Computed values

We ran r2SCAN+SOC on the Ti-Ir compound TiIr (space group Cmcm) and found that its calculated band gap is 0.00 eV. When TiIr (phase not stated) is measured, the band gap is 0 eV (a metal, no gap).
We ran HISS on In on the Ge site (site 3 of 3) in Sr2Pt3AgGe4 (strontium platinum silver germanide) (space group C222) (1-in-12 replacement) and found that its density of states within about 0.4 eV of the Fermi level is 0.336 states/eV per atom.
We ran r2SCAN meta-GGA on YCr2O6 (yttrium chromium oxide) (space group P-31m) and found that its density of states within about 0.2 eV of the Fermi level is 0.360 states/eV per atom, its spin polarisation near the Fermi level is 100 % and its largest spin moment on one atom is 1.580 μB.
When the (110) surface plane of Zr-Pt-Cu compound Zr4PtCu (space group P4/mmm) (slab thickness = 7.0 Å) is calculated with DFT (PBEsol), the density of states within about 0.2 eV of the Fermi level is 1.417 states/eV per atom.
When the (110) surface plane of La-Ga-Al compound La5Ga4Al (space group P4/mmm) (slab thickness = 10.5 Å) is calculated with r2SCAN meta-GGA, the density of states within about 0.2 eV of the Fermi level is 0.634 states/eV per atom.
We ran r2SCAN meta-GGA on Nb2W4C3N3 (space group P3m1) and found that its formation energy is -0.47 eV per atom.
When a 2D sheet of Pt2SSe3 (space group Pm) (2 layers thick) is calculated with rVV10 (remark: doubtful), the electron affinity is 5.14 eV.
When CsVN2 (cesium vanadium nitride) (space group Fd-3m) is calculated with MACE-MPA-0 (machine-learned potential), the bulk modulus is 101 GPa.
When the (11-20) surface plane of RbLi2SbBr6 (space group R-3) (slab thickness = 10.3 Å) is calculated with MACE-MPA-0 (machine-learned potential), the surface energy is 0.11 J/m².
We ran r2SCAN meta-GGA on the (110) surface plane of MoO2 (molybdenum dioxide) (space group Fm-3m) (slab thickness = 8.7 Å) (remark: doubtful: two programs disagree under PBEsol) and found that its surface energy is 1.80 J/m².
We ran r2SCAN meta-GGA on CsCl-type cesium hydride and found that its volume is 27.9 Å³ per atom. In the lab, CsH (Fm-3m) shows a volume of 32.40 Å³/atom (diffraction).
We ran rVV10 on At2Br (space group C2) (remark: without LO-TO splitting) and found that its highest zone-center phonon is 148 cm⁻¹.